How well do first-principles methods describe C6H4F2O (P212121)?

Volume
- expt.: 10.53 Å³/atom (200 K, diffraction)
- expt.: 10.61 Å³/atom (298 K, diffraction)
- calculated, r²SCAN+rVV10: 9.67 Å³/atom